Computed values

Task: estimate the revPBE result for indium replacing aluminum (site 1 of 2) in D022 vanadium trialuminide (space group I4/mmm, No. 139) (1/27 substitution).
Answer: density of electronic states g(E) within roughly 0.4 eV on either side of the Fermi level 0.283 states/eV per atom

Q: What does PBE give for silicon replacing phosphorus (site 3 of 4) in TaNb₂AsP₂ (space group Cm, No. 8) (1/12 substitution)?
A: The unit-cell parameter a is 12.02 angstrom, the b is 3.395 angstrom, the unit cell dimension c is 10.15 angstrom, the average distance from the impurity site to the 6 nearest atoms is 2.596 angstrom and the relative change in volume per atom is 0.285 %.

Task: estimate the r²SCAN result for a (001)-oriented Ta₄InTe₄Se₄ surface (space group F4̄3m, No. 216) (slab thickness = 11.0 Å).
Answer: density of electronic states g(E) within roughly 0.2 eV on either side of the Fermi level 0.386 states/eV per atom

Task: estimate the PET-OMAD-S (machine-learned potential) result for a (001)-oriented rock-salt zirconium nitride surface (space group Fm3̄m, No. 225) (slab thickness = 9.2 Å).
Answer: specific surface energy 1.4 J/m^2

Q: What does PBE+D3(BJ) give for chlorine replacing selenium (site 2 of 4) in Pt₅S₂Se₈ (space group P3̄m1, No. 164) (1/32 substitution)?
A: The unit-cell parameter a is 3.732 angstrom, the unit cell dimension c is 23.97 angstrom, the average distance from the impurity site to the 3 nearest atoms is 2.564 angstrom and the relative change in volume per atom is 0.365 %.

Task: estimate the rev-vdW-DF2 result for chromium silicon telluride (space group R3̄, No. 148).
Answer: unit-cell parameter a 6.813 angstrom, unit cell dimension c 20.41 angstrom, density 5.621 g/cm3, mean NN distance 2.540 angstrom and mean layer spacing 6.803 angstrom
In the lab, CrSiTe3 (R-3) shows a = 6.761, c = 20.665 Å (trigonal layered van der Waals, 300 K, hexagonal setting, synchrotron powder XRD) and a density of 5.621 g/cm³ (hexagonal, calculated from X-ray cell).

Q: What does vdW-DF give for CaZnMn₄Se₈ (space group F4̄3m, No. 216) (remark: not the ground state)?
A: The magnetic moment is 1.1 μB/atom.

Q: What does PBEsol give for a neutral Ta vacancy in theta-TaN (space group P-6m2) (36-atom cell, Ta-rich)?
A: The defect formation energy is 3.8 eV.

Q: What does MACE-MPA-0 (machine-learned potential) give for FePt₂Ni (space group Pmmm, No. 47) (remark: without LO-TO splitting)?
A: The highest-frequency Γ mode without LO–TO splitting is 207 cm⁻¹.

Q: What does PBEsol give for the (100) surface of SnGeSi (space group Imm2) (8.2 Å film, hydrogen-capped)?
A: The surface formation energy with respect to the bulk and H₂ molecules is 0.225 J/m^2.

Task: estimate the revPBE result for Ba₂N₂C₂S₂ICl (space group Pm, No. 6) (remark: doubtful).
Answer: m_e* 1.53 m_e

Q: What does PBE0@PBE give for a sheet of LiSbO2 (space group P4mm) (2 layers) (remark: doubtful)?
A: The E_vac − E_CBM is 2.8 eV.

Task: estimate the BLYP result for a (110)-oriented tantalum surface (space group Im3̄m, No. 229) (slab thickness = 13.9 Å).
Answer: workfunction 4.3 eV
In the lab, it shows a work function of 4.8 eV (bcc, single crystal, (110) face, thermionic emission).

Task: estimate the MS2 result for lead replacing titanium (next to 6 Si, 2 Ti and 4 W) in Ti₂WMoSi₄ (space group Pmm2, No. 25) (1/8 substitution) (remark: doubtful: it includes the strain energy of another functional's geometry).
Answer: substitutional energy 4.7 eV

Task: estimate the r²SCAN+rVV10 result for TiNi₂Al₃ (space group P3̄m1, No. 164).
Answer: density of electronic states g(E) within roughly 0.2 eV on either side of the Fermi level 0.777 states/eV per atom

Q: What does B3LYP give for In₂Al₅Ga₃Sb₁₀ (space group Pm, No. 6) (remark: doubtful: it includes the strain energy of another functional's geometry)?
A: The energy of mixing ΔE_mix (reference states: InGa₄Sb₅ and InAl₄Sb₅, both in space group R3m) is 1.841 meV per atom.

Q: What does LDA give for a neutral vacant selenium site in Mn₂SeTe (space group Cm, No. 8) (calculated in a cell of 32 atoms)?
A: The cell spin magnetic moment is 0.000 μB and the maximum spin magnetic moment on a single atom is 4.385 μB.

Q: What does PBE0@PBE give for cubic zirconium oxysulfide?
A: The calculated largest gap near E_F is 4.472 eV and the calculated energy of the lowest unoccupied state relative to the highest occupied state is 4.472 eV.

Q: What does PBE give for the (110) surface of Cs2MoTlF6 (space group Fm-3m) (10.1 Å film)?
A: The magnetic moment is 0.3 μB/atom.

Q: What does PBEsol give for a (100)-oriented KAg₂SbTe₄ surface (space group I4̄2m, No. 121) (slab thickness = 7.3 Å)?
A: The E_vac − E_CBM is 3.8 eV.

Q: What does PBE give for Zr₂Pt₂SiGe₃ (space group Pm, No. 6)?
A: The formation energy is -0.6 eV per atom.

Task: estimate the PBE result for the (11-20) surface of TaNbC (space group P3m1) (6.2 Å film) (remark: doubtful: it includes the strain energy of another functional's geometry).
Answer: specific surface energy 3.3 J/m^2

Task: estimate the r²SCAN result for a nanosheet of Ta₄MoS₁₀ (space group Cm, No. 8) (2-layer stack).
Answer: density of electronic states g(E) within roughly 0.2 eV on either side of the Fermi level 0.459 states/eV per atom

Task: estimate the SCAN result for a nanosheet of lead(II) bromide.
Answer: E_vac − E_VBM 7.3 eV